Compound & Symmetry & Method & Cell volume per atom [Å³/atom] & experiment \\
\hline
ordered HfGe0.5Si0.5As & P-4m2 & r2SCAN & 18.0 & - \\
CsHf8Ta8C8P4Se8 & P-6m2 & r2SCAN & 19.0 & - \\
AgCuHgGeS4 & I-4 & HSE06 & 21.7 & - \\
Sb2Te3 & C2/m & r2SCAN+D4 & 33.6 & Sb2Te3 (R-3m): volume = 31.24 Å³/atom (diffraction) \\
Pb3Ta2S4 & P-3m1 & vdW-DF3-opt2 & 22.5 & - \\
ordered Pd2In0.5Al0.5 & Pmn21 & r2SCAN+rVV10 & 15.3 & - \\
Li2SrGe & Pmmn & r2SCAN & 23.0 & - \\
Y7TiIr16O48 & P31m & r2SCAN & 12.2 & - \\